C5H12N2S (C2/c): calculated and measured properties

Volume
- calculated, r2SCAN+rVV10: 8.5 Å³/atom
- lab: 8.94 Å³/atom (100 K, diffraction)